## antiperovskite AlFe₃C
r²SCAN results
volume: 10.9 Å³ per atom

## monoclinic Ni₂Co₂GeSi₃ (Pm, monoclinic), -1% biaxial strain parallel to (001)
PET-OMat-S (machine-learned potential) results
volume: 12.2 Å³ per atom

## Hf4Zr2CP5 (Cm)
r²SCAN results
density: 8.586 g/cm³
mean distance to the nearest neighbour: 2.487 Å
lattice constant a: 18.89 Å
lattice constant b: 3.612 Å
lattice constant c: 6.381 Å
β of the conventional cell: 109.2 °

## rhombohedral KPCO (R3m, rhombohedral)
SevenNet-0 (machine-learned potential) results
formation energy: -0.67 eV per atom

## rhombohedral SnSi₅C₆ (R3, rhombohedral), +0.8% biaxial strain parallel to (0001)
GFN1-xTB (tight binding) results
electron effective mass: 0.63 electron masses

## trigonal MoCrCN (P3m1, trigonal), -1% biaxial strain parallel to (0001)
GGA-PBEsol results
density of states at the Fermi level: 0.727 states/eV per atom
mean Fermi velocity: 2.180 10⁵ m/s
spin polarisation near the Fermi level: 52.14 %
largest spin moment on one atom: 0.715 μB
energy relative to the unstrained cell: 1.289 meV/atom
mean in-plane stress, positive in tension: -2.194 GPa

## monoclinic SnGeSi₂O₈ (Pm, monoclinic)
HSE06@PBE results
computed smallest direct gap: 4.204 eV

## trigonal Ni₅Co₃Ge₂Si₂ (P3m1, trigonal), with the lattice vectors of Pt₃Ni₅Ge₂Si₂
GGA-PBEsol results
mean distance to the nearest neighbour: 2.371 Å
mean distance from the Co site to its first shell of neighbours: 2.644 Å

## tetragonal GaSc₂YN₄ (P4/mmm, tetragonal)
DFT-LDA results
formation energy: -1.67 eV per atom

## triclinic Mo₂GaLiO₈ (P-1, triclinic), (010) in-plane biaxial strain of -3.6%, no out-of-plane cell relaxation
GGA-PBEsol results
energy relative to the unstrained cell: 14.12 meV/atom
mean in-plane stress, positive in tension: -5.320 GPa

## trigonal Al₅InN₆ (P3m1, trigonal), with the lattice vectors of InGa₅N₆
TPSS results
hole mass (harmonic mean over directions): 0.706 m_e

## tetragonal NbBiSr₂O₆ (I4/m, tetragonal)
DFT-LDA results
computed band gap: 2.13 eV

## hexagonal Ga₂SeS (P-6m2, hexagonal), P = 1 GPa
HSEsol results
computed smallest direct gap: 1.925 eV

## chalcopyrite zinc tin diarsenide (I-42d, tetragonal)
PET-OMat-S (machine-learned potential) results
volume: 26.3 Å³ per atom
experiment: volume = 25.04 Å³/atom (diffraction)

## hexagonal GaTi₆Sb (P-6m2, hexagonal), P = 2.5 GPa
PET-OMat-S (machine-learned potential) results
volume: 16.8 Å³ per atom

## cubic Pd₃Ge (Fm-3m, cubic), P = 15 GPa
r²SCAN results
density of states within about 0.2 eV of the Fermi level: 0.410 states/eV per atom
mean Fermi velocity: 8.107 10⁵ m/s
elastic constant C11: 240.9 GPa
elastic constant C12: 263.4 GPa
elastic constant C44: 56.70 GPa

## cubic Ru₂LaBaO₆ (Fm-3m, cubic)
GGA-PBE results
magnetic moment: 0.31 μB per atom

## cubic Pt (platinum) (Fm-3m, cubic)
EAM (force field) results
volume: 15.1 Å³ per atom
experiment: volume = 15.09 Å³/atom (diffraction)

## Nb2WMoS8 (P-6m2), +0.5% uniaxial strain along [11-20]
rev-vdW-DF2 results
lattice constant a: 3.244 Å
lattice constant c: 24.41 Å
density: 5.370 g/cm³
mean distance to the nearest neighbour: 2.442 Å
shortest distance from Mo to its first shell of neighbours: 2.424 Å
longest distance from Mo to its first shell of neighbours: 2.429 Å

## K2GeF6 (P-3m1), +1.5% uniaxial strain along [0001]
GGA-PBEsol results
lowest optical phonon at the zone centre (negative if imaginary): 72.76 cm⁻¹
mean electronic relative permittivity: 2.093
long-wavelength refractive index (mean over directions): 1.447
birefringence (extraordinary less ordinary index): -0.014
experiment: unstrained K2GeF6 (P-3m1): refractive index = 1.383 (at 589 nm, middle principal value)

## cubic ZrHfLaKO₆ (F-43m, cubic)
GGA-PBEsol results
formation energy: -3.25 eV per atom

## monoclinic Al₂GaScN₄ (Pm, monoclinic), +1.6% biaxial strain parallel to (001)
PET-MAD-S 1.6 (machine-learned potential) results
energy relative to the unstrained cell: 5.887 meV/atom
mean in-plane stress, positive in tension: 5.021 GPa

## In7GaAs8 (Pm), -0.75% biaxial strain in the (001) plane
GGA-PBE results
energy relative to the unstrained cell: 1.076 meV/atom
mean in-plane stress, positive in tension: -0.812 GPa

## rhombohedral Cu₃Co (R-3m, rhombohedral)
GGA-PBE results
density of states within about 0.2 eV of the Fermi level: 0.677 states/eV per atom
mean Fermi velocity: 4.318 10⁵ m/s
spin polarisation near the Fermi level: -52.61 %
largest spin moment on one atom: 1.723 μB

## monoclinic SnHfO₄ (P2/c, monoclinic)
HSE06@PBE results
computed smallest direct gap: 5.216 eV

## wurtzite ZnO (P63mc)
DFT-LDA results
lowest optical phonon at the zone centre (negative if imaginary): 89.16 cm⁻¹

## tetragonal Co₂PdFe (I4/mmm, tetragonal), -1.2% biaxial strain parallel to (001)
r²SCAN results
magnetic moment: 1.76 μB per atom

## MgO (F-43m)
r²SCAN results
energy relative to the rocksalt structure: 150.6 meV/atom

## BaSrTiNbO6 (F-43m)
WC results
computed band gap: 0.00 eV

## SnGeO2S2 (Cmmm), at 8 GPa
revPBE+D3(BJ) results
volume: 14.5 Å³ per atom

## hexagonal WSeTe (P-6m2, hexagonal)
optB88-vdW results
volume: 23.8 Å³ per atom

## monoclinic W₃TaS₇Te (Cm, monoclinic)
GGA-PBEsol results
density of states within about 0.4 eV of the Fermi level: 0.234 states/eV per atom